r2SCANh gives rhombohedral Sr<sub>2</sub>BN<sub>2</sub>Br (R-3m) (-1% (0001) biaxial strain) a calculated bandgap energy of 3.7 eV.
GW (G0W0@PBE) predicts that BN (F-43m) has a calculated bandgap energy of 6.1 eV. As measured, it has a band gap of 6.0 eV (cubic (zincblende), indirect).
PBE0@PBE gives monoclinic SnWO<sub>5</sub> (Pm) (-0.5% (001) biaxial strain) a calculated bandgap energy of 2.8 eV.
LDA predicts that monoclinic Cd<sub>3</sub>SiGe<sub>2</sub>N<sub>6</sub> (C2/m) (in the unit cell of Zn<sub>3</sub>SiGe<sub>2</sub>N<sub>6</sub>) has a calculated bandgap energy of 1.7 eV.
B3PW91 predicts that tetragonal Ge<sub>3</sub>Si (P-4m2) has a calculated bandgap energy of 1.4 eV.
HSEsol predicts that arsenopyrite FeAsS (-3% (100) biaxial strain) (remark: doubtful) has a calculated bandgap energy of 1.4 eV. When unstrained FeAsS (P21/c) is measured, the band gap is 0.78 eV.
HSE06@PBE gives hexagonal ZnTe (P6<sub>3</sub>mc) a calculated bandgap energy of 2.2 eV. In experiments on ZnTe (F-43m), the band gap is 2.28 eV (298 K).
HSE06@PBE predicts that PdRbCsIBr5 (Imm2) (under +1.5% shear between [010] and [100]) has a calculated bandgap energy of 1.1 eV.
PBEsol gives tetragonal Fe<sub>2</sub>Si<sub>3</sub> (P-4c2) (+1.5% (001) biaxial strain) (remark: doubtful: the gap is so narrow that the bands may be crossed or inverted) a calculated bandgap energy of 0.1 eV.
HSE06 gives trigonal Zr<sub>2</sub>SeTe<sub>3</sub> (P3m1) (P = 6 GPa) a calculated bandgap energy of 0.0 eV.
PBE predicts that hexagonal MnS (P6<sub>3</sub>/mmc) (P = 10 GPa) has a calculated bandgap energy of 0.0 eV.
HSE06 predicts that hexagonal PbCdSSe (P6<sub>3</sub>mc) (-0.75% [0001] uniaxial strain) has a calculated bandgap energy of 1.8 eV.
HSE06 predicts that orthorhombic GeSi<sub>3</sub> (Pmc2<sub>1</sub>) (applied [001]–[100] shear of +6.75%) has a calculated bandgap energy of 0.6 eV.
PBEsol gives hexagonal AlBNP (P-6m2) (applied [1-100]–[11-20] shear of +4.5%) a calculated bandgap energy of 0.5 eV.
AM05 gives orthorhombic Sc<sub>6</sub>InN<sub>7</sub> (Immm) (-4.5% [010] uniaxial strain) (remark: doubtful: the gap is so narrow that the bands may be crossed or inverted) a calculated bandgap energy of 0.1 eV.
LDA gives trigonal SnPtS<sub>4</sub> (P3m1) a calculated bandgap energy of 0.5 eV.
HSE06@PBE predicts that trigonal W<sub>2</sub>MoO<sub>9</sub> (P-3m1) ((0001) in-plane biaxial strain of +1.5%, no out-of-plane cell relaxation) has a calculated bandgap energy of 1.9 eV.
HSE06@PBE predicts that hexagonal GaB<sub>5</sub>N<sub>6</sub> (P-62m) (-2.4% (11-20) biaxial strain) has a calculated bandgap energy of 5.2 eV.
B3LYP gives hexagonal MoSeTe (P-6m2) ((0001) in-plane biaxial strain of -3%, no out-of-plane cell relaxation) a calculated bandgap energy of 1.2 eV.
PBEsol gives rhombohedral Ga<sub>3</sub>AlSb<sub>4</sub> (R3m) a calculated bandgap energy of 0.2 eV.
rVV10 predicts that tetragonal SnGeO<sub>2</sub> (P4/nmm) (-1.5% (001) biaxial strain) has a calculated bandgap energy of 0.9 eV.
PBEsol gives karrooite (MgTi2O5) (Cmcm) a calculated bandgap energy of 2.8 eV. Experimentally, it has a band gap of 3.4 eV (pseudobrookite).
PBE+D3 predicts that rutile MgF<sub>2</sub> (+0.8% (001) biaxial strain) has a calculated bandgap energy of 6.8 eV. In the lab, unstrained MgF2 (P42/mnm) shows a band gap of 12.0 eV.
HSE06@PBE gives cubic Al<sub>4</sub>Sb<sub>3</sub>P (P-43m) (P-42m ordered phase) a calculated bandgap energy of 1.4 eV.
PBE gives cubic NaAu<sub>2</sub> (Fd-3m) (P = 2.5 GPa) a calculated bandgap energy of 0.0 eV.
GFN1-xTB (tight binding) gives SnSi4C5 (P3m1) (+2.25% shear strain between [1-100] and [11-20]) a calculated bandgap energy of 1.9 eV.
PBE predicts that double perovskite Ca<sub>2</sub>TiSiO<sub>6</sub> has a calculated bandgap energy of 2.5 eV.
HSE06@PBE predicts that SnGeSi2O8 (C2) (-1.2% biaxial strain in the (100) plane) has a calculated bandgap energy of 5.1 eV.
LDA predicts that orthorhombic Ag<sub>2</sub>InGaTe<sub>4</sub> (Fmm2) (+3.6% [010] uniaxial strain, lateral dimensions fixed) has a calculated bandgap energy of 0.0 eV. Experiment gives AgGa0.5In0.5Te2 (alloy, I-42d) a band gap of 1.16 eV (film, 295 K, optical absorption edge).
PBE gives triclinic W<sub>2</sub>NCl<sub>8</sub> (P-1) a calculated bandgap energy of 0.0 eV.
HSE06 gives trigonal Sc<sub>2</sub>Ge<sub>2</sub>Se<sub>5</sub> (P-3m1) a calculated bandgap energy of 1.3 eV.
PBE predicts that a sheet of CdSc2Se4 (on the lattice of MgSc2Se4) has a calculated bandgap energy of 1.3 eV.